Computed values

Within r2SCAN+rVV10, Ca2I3Br (space group P-3m1) is found to have an E_form of -2.0 eV atom⁻¹.
the vanadium oxide V₄O₇ (space group P1̄) was studied in r2SCAN+U, where its E_form equals -2.5 eV atom⁻¹. When it is measured, the formation enthalpy is -2692 kJ/mol (powder, 298.15 K, combustion calorimetry).
Within DFT (r2SCAN), the titanium selenide Ti₅Se₈ (space group C2/m) is found to have an E_form of -1.4 eV atom⁻¹.
A random alloy of Lu0.75Sc0.25Ag4 (space group I4/m) was studied in DFT (r2SCAN), where its E_form equals -0.2 eV atom⁻¹.
A chemically disordered alloy of Po₀.₂₅₇Zr₀.₇₄₃O₂ (space group Fm3̄m) was studied in DFT (r2SCAN) (remark: The cell didn't keep the structure that is given, since its atoms lie 0.38 Å (rms) from their sites, so its values are those of a distorted form), where its E_form equals -3.0 eV atom⁻¹.
A chemically disordered alloy of Zr₀.₁Hf₀.₉Se₃ (space group P2₁/m) was studied in r2SCAN+rVV10, where its E_form equals -1.2 eV atom⁻¹.
rutile O₂Ta was studied in DFT (r2SCAN), where its E_form equals -2.8 eV atom⁻¹.
the yttrium manganese telluride Y₅Mn₂Te₂ (space group Cmcm) was studied in r2SCAN+rVV10, where its E_form equals -0.7 eV atom⁻¹.